DFT (PBEsol) run on vanadium diphosphide (P6/mmm, #191) finished: electronic density of states near the Fermi level (within about 0.2 eV) = 0.875 states/eV per atom, direction-averaged ωp = 9.148 eV, basal-plane Drude plasma energy ħω_p = 8.824 eV, Drude ħω_p (c-axis component) = 9.765 eV, bulk resistivity × MFP, directional mean = 4.576 10⁻¹⁶ Ω m², ab-plane ρ × λ = 4.797 10⁻¹⁶ Ω m²
DFT (r2SCAN) run on Cs3MnF5 (P4/mbm) finished: magnetic moment = 0.6 μB per atom
PBE+D3(BJ) run on SnReSSe3 (P3m1, #156), (0001) in-plane biaxial strain of -3% finished: electronic density of states near the Fermi level (within about 0.2 eV) = 0.673 states/eV per atom, strain-induced change in total energy = 15.69 meV atom⁻¹, ⟨σ∥⟩ (tension positive) = -2.693 GPa
DFT (PBE) run on GeSnS2Se2, isolated sheet, +2.4% equibiaxial in-plane strain finished: harmonic average of the effective mass of holes over crystal directions = 0.442 m0, strain-induced change in total energy = 11.50 meV atom⁻¹, mean in-plane 2D stress (positive = tensile) = 1.818 N/m
SCAN run on yttrium niobate (P-4m2, #115), external pressure of 5 GPa finished: mean atomic volume = 11 Å^3/atom [experiment: YNbO4 (C2/c) at ambient pressure: volume 12.36 Å³/atom (diffraction)]
PW91 run on antimony(III) selenide, isolated sheet finished: ionization potential (IP) = 5.3 eV
DFT (PBE) run on In4AsP3 (Pm, #6) finished: mean atomic volume = 27 Å^3/atom
SevenNet-l3i5 (machine-learned potential) run on tantalum mononitride (P6_3/mmc, #194) finished: mean atomic volume = 11 Å^3/atom [experiment: volume 9.89 Å³/atom (diffraction)]
DFT (PBE) run on Sc2InAlN4 (Cmmm), +1% uniaxial strain along [100] finished: mean atomic volume = 11 Å^3/atom
PET-MAD-S 1.6 (machine-learned potential) run on CdTe (P6422), -2% uniaxial strain along [0001] finished: mean atomic volume = 31 Å^3/atom [experiment: unstrained CdTe (F-43m): volume 34.01 Å³/atom (diffraction)]
DFT (PBEsol) run on tungstic oxide (P4/nmm, #129), (001) in-plane biaxial strain of -1% (remark: doubtful) finished: harmonic average of the effective mass of holes over crystal directions = 1.619 m0, strain-induced change in total energy = 4.318 meV atom⁻¹
optB86b-vdW run on Ga4Se3S (P3m1, #156), +2% (0001) biaxial strain, out-of-plane dimension fixed finished: CBM effective mass = 0.11 m0
DFT (r2SCAN) run on TiTaSiGe (Pmmm, #47), (001) in-plane biaxial strain of -1% finished: longest Ta bond length in the first coordination shell = 2.960 Å, (001) out-of-plane strain = 0.955 %
DFT (PBE) run on MnCoPtNi5 (Pmmm, #47), (001) in-plane biaxial strain of -1% finished: mean atomic volume = 12 Å^3/atom
DFT (PBEsol) run on InVO4 (I41/a), -1.5% uniaxial strain along [110] finished: mean atomic volume = 11 Å^3/atom [experiment: unstrained InVO4 (Cmcm): volume 13.53 Å³/atom (diffraction)]
DFT (PBE) run on rock-salt ZnO (Fm-3m), +4.5% biaxial strain in the (001) plane, other dimensions held finished: strain-induced change in total energy = 37.70 meV atom⁻¹, ⟨σ∥⟩ (tension positive) = 11.84 GPa